DFT results

[r2SCAN+U] BaMg6Al6Ti2O20 (space group R-3): net spin moment = 0.0 Bohr magnetons per atom
[r2SCAN+U] Fe2W2MoO12 (space group C2/c): Li insertion capacity = 35 mAh/g
[r2SCAN+rVV10] AgAl₃ (space group Pm3̄m): net spin moment = 0.0 Bohr magnetons per atom
[HSE06] Sn₆SiO₈ (space group F4̄3m): calculated Eg^dir = 2.62 eV, volumetric mass density = 5.16 g/cm3, energy relative to competing phases = 54 meV atom⁻¹
[r²SCAN] Cs₂₇Ga₁₁Te₁₀ (space group P3): shear modulus = 4 GPa, modulus of elasticity in tension = 10 GPa
[HSE06] Na3AuGa4Si8O24 (space group P2): calculated electronic band gap = 4.0 eV
[r2SCAN with spin-orbit coupling] BaAl₂Te₄ (space group P2/m): Rashba contribution to the spin texture at the conduction band edge (r2SCAN) = 0.00 %, r2SCAN VBM valley splitting = 0.000 meV
[r²SCAN] CaLa₈Ru₂₇Si₁₇C (space group Amm2): volumetric mass density = 8.18 g/cm3, energy relative to competing phases = 115 meV atom⁻¹, cohesive energy per atom = 6.01 eV atom⁻¹, total DOS at the Fermi energy = 0.39 per eV per atom
[r2SCAN+rVV10] NaLi10Ca4NbSi4S20 (space group C2): incompressibility = 44 GPa
[r²SCAN] Hf₂SnV₅S₁₂ (space group P1̄) (remark: the magnetic order is undecided): largest atom-resolved magnetic moment = 1.96 μB, saturation magnetization = 0.00 T, ferromagnetic stabilization energy relative to the lowest competing magnetic order = -2 meV per magnetic atom
[r²SCAN] Al₈C₃N₄ (space group R3m): cell volume per atom = 11 Å³ per atom; vs experiment: Al8C3N4 (R-3m): volume 10.93 Å³/atom (diffraction)
[r²SCAN] BaSrWO5 (space group Pnma): ΔEf = -3.0 eV atom⁻¹